Computed values

ordered CsSnBr0.5Cl2.5 [I4/mmm] by SevenNet-0 (machine-learned potential) => Voigt–Reuss–Hill shear modulus 6.72 GPa, E_VRH 18.19 GPa, elastic constant C11 30.16 GPa, elastic constant C12 21.40 GPa, elastic constant C13 10.58 GPa, elastic constant C33 39.28 GPa
Li3As [P63/mmc] by revPBE+D3(BJ) => cell volume per atom 14.0 Å3/atom; vs observed: volume 16.27 Å³/atom (diffraction)
Ag2ClF [P4/mmm] by SevenNet-l3i5 (machine-learned potential) => Voigt–Reuss–Hill shear modulus 4.12 GPa, E_VRH 11.99 GPa, elastic constant C11 49.03 GPa, elastic constant C12 40.12 GPa, elastic constant C13 42.56 GPa, elastic constant C33 75.71 GPa
Te [Cmmm] by PBE+D3(BJ) => density of states N(E) averaged over approximately EF ± 0.4 eV 0.589 states/eV per atom, E − E(P3121) 23.91 meV/atom